{"formula": "B1 CdSe", "case": "selenium-site silicon, substitution level 1/16", "xc": "r²SCAN", "remark": "doubtful: it includes the strain energy of another functional's geometry", "substitutional energy [eV]": 3.92}
{"formula": "Ga₂Cr₂SeS₅", "sg": "Cm", "xc": "optB88-vdW", "net magnetization [μB per atom]": 0.60}
{"formula": "Ag₃LiBr₄", "sg": "I4̄2m", "xc": "r²SCAN", "lattice parameter a [Å]": 6.146, "c-axis lattice parameter [Å]": 12.22}
{"formula": "La₄GeTe₃", "sg": "Cmmm", "case": "germanium-site aluminum, substitution level 1/4", "xc": "r²SCAN", "substitutional energy [eV]": 1.96}
{"formula": "Ru₃MoSi₂", "sg": "P4/mmm", "xc": "HSE06", "density of electronic states g(E) within roughly 0.2 eV on either side of the Fermi level [states/eV per atom]": 0.276}
{"formula": "Sn₂Pb₄Se₅Te", "sg": "P3m1", "case": "neutral vacant lead site (site 2 of 4), 36-atom cell, chemical potentials of the pure elements", "xc": "LDA", "remark": "doubtful: it includes the strain energy of another functional's geometry", "E_f [eV]": 1.84}
{"formula": "Cu₃SbS₄", "sg": "P4̄3m", "case": "sulfur-site arsenic, 12.5% As-doped", "xc": "r²SCAN", "lattice parameter a [Å]": 5.395, "⟨d⟩ from the doped site to its 4 NNs [Å]": 2.406, "relative change in volume per atom [%]": 1.316}
{"formula": "PbFe", "sg": "P6/mmm", "xc": "PBEsol", "mean atomic volume [Å³ per atom]": 19.1}
{"formula": "NiRu₂Mo₃(112̄0) surface", "sg": "P6̄m2", "case": "film thickness 8.2 Å", "xc": "LDA", "vacuum work function [eV]": 4.04}
{"formula": "Y4ZnAl3", "sg": "P4/mmm", "case": "Hf substituting for Y (next to 4 Al and 4 Zn), 12.5% Hf", "xc": "LDA", "density of electronic states g(E) within roughly 0.4 eV on either side of the Fermi level [states/eV per atom]": 0.544}
{"formula": "NiCu₃Sr₂As₄", "sg": "P4̄m2", "case": "neutral vacant arsenic site (site 2 of 3), 30-atom cell, chemical potentials of the pure elements", "xc": "rev-vdW-DF2", "remark": "doubtful: it includes the strain energy of another functional's geometry", "E_f [eV]": 0.71}
{"formula": "Sc₄Ge₂O", "sg": "I4/mmm", "case": "germanium-site indium, substitution level 1/10", "xc": "PBEsol", "substitutional energy [eV]": 1.10}
{"formula": "Cd₄MgSeTe₄", "sg": "Cm", "case": "tellurium-site antimony (site 4 of 4), 12.5% Sb-doped", "xc": "r²SCAN", "lattice parameter a [Å]": 15.18, "cell length b [Å]": 4.481, "c-axis lattice parameter [Å]": 11.24, "⟨d⟩ from the doped site to its 4 NNs [Å]": 2.781, "relative change in volume per atom [%]": -0.303}
{"formula": "RhNi4", "sg": "I4/m", "case": "(100) surface, 8.4 Å film", "xc": "r2SCAN+rVV10", "remark": "doubtful: it includes the strain energy of another functional's geometry", "specific surface energy [J/m²]": 2.92}
{"formula": "Fe₂EuP₂(1 0 1) surface", "sg": "I4/mmm", "case": "film thickness 3.5 Å", "lab value": "bulk Fe2EuP2 (I4/mmm): band gap = 0 eV (metallic, no gap)", "xc": "HSEsol", "calculated energy band gap [eV]": 0.00}
{"formula": "Y₂MgN", "sg": "P6₃/mmc", "case": "neutral vacant magnesium site, 32-atom cell, chemical potentials of the pure elements", "xc": "PET-OMat-S (machine-learned potential)", "E_f [eV]": 1.12}